Computed values

crystal; symmetry; system; theory; remark; result; lab value
indium monosulfide; -; 2D sheet; r2SCAN+D3(BJ); -; ionization energy 6.7 eV; -
GeSb2Te4; -; sheet; DFT-LDA; doubtful; ionization energy 4.6 eV; -
TaS2; -; sheet; DFT-LDA; -; work function Φ 6.2 eV; -
HgGeO₃; R3̄c; -; GGA-PBE; -; formation energy from the elements -0.9 eV/atom; -
ordered Al₀.₅Ga₀.₅P; P4̄m2; (2+2) SL; GFN1-xTB (tight binding); -; "Hill shear modulus 37.65 GPa; E_Hill 95.70 GPa; νH 0.271; empirical Vickers hardness estimate 5.685 GPa; longitudinal sound velocity vl (polycrystalline) 6.317 km/s; isotropic aggregate VS 3.541 km/s"; -
ScVSiGe; Pm; (1+1) SL; r²SCAN; doubtful: it includes the strain energy of another functional's geometry; formation energy from the elements -0.6 eV/atom; -
ordered MgSn₀.₅Ge₀.₅O₃; Cm; (1+1) SL; PBE0@PBE; -; calculated band-gap energy 2.8 eV; -
3R-tungsten diselenide; -; -; PBE+D3(BJ); -; atomic volume 20 A^3/atom; WSe2 (P63/mmc): volume = 20.15 Å³/atom (diffraction)